First-principles data

DFT (PBEsol) gives YTlSSe (space group P63mc, No. 186) a bulk modulus K of 47 GPa.
Experiment gives CuSiO3 (dehydrated dioptase, R-3) a band gap of 3.52 eV (powder, 300 K, UV-VIS reflectance). LDA+U predicts that CuSiO3 (copper(II) metasilicate) (space group Pmma, No. 51) (remark: not the ground state; doubtful) has a computed widest DOS gap near the Fermi level EF of 1.638 eV.